Computed values

calcium vanadium zinc fluoride (CaVZnF$_{6}$) [P312, #149], +2.4% biaxial strain in the (0001) plane | HSE06 hybrid DFT | highest spin magnetic moment among all atomic sites: 2.459 μ_B | E(ε) − E(0): 4.791 meV atom⁻¹ | average in-plane stress (σ$_{xx}$ + σ$_{yy}$)/2 (tensile > 0): 2.398 GPa
C$_{2}$N$_{3}$Ru$_{3}$Ta$_{2}$ [P3m1, #156] | SevenNet-l3i5 (machine-learned potential) | mean atomic volume: 11.6 A^3/atom
intermetallic CaCu$_{4}$Sn [F$\bar{4}$3m, #216] | DFT (PBEsol) | G$_{Hill}$: 52.98 GPa | Young's modulus (Voigt–Reuss–Hill average): 135.7 GPa | elastic modulus C$_{11}$: 158.4 GPa | elastic modulus C$_{12}$: 75.10 GPa | elastic modulus C$_{44}$: 62.22 GPa | Hill-averaged Poisson ratio: 0.280
Al [P6/mmm] | DFT (PBEsol) | mean atomic volume: 16.8 A^3/atom [expt.: Al (Fm-3m): volume 16.41 Å³/atom (diffraction)]
ClO$_{3}$ScSr$_{2}$ [P4/nmm, #129] | r2SCAN meta-GGA | electron band mass: 0.52 mₑ
WAs [P4/nmm] | LAK | density of states N(E) averaged over approximately E$_{F}$ ± 0.2 eV: 0.467 states/eV per atom | average v$_{F}$: 6.114 10⁵ m/s
Ta2HfSnSe8 [C2/m] | r2SCAN+D3(BJ) | mean atomic volume: 24.7 A^3/atom
intermetallic CuGaSn [P4/nmm, #129] | DFT (PBEsol) (remark: without LO-TO splitting) | top zone-centre optical mode: 188 1/cm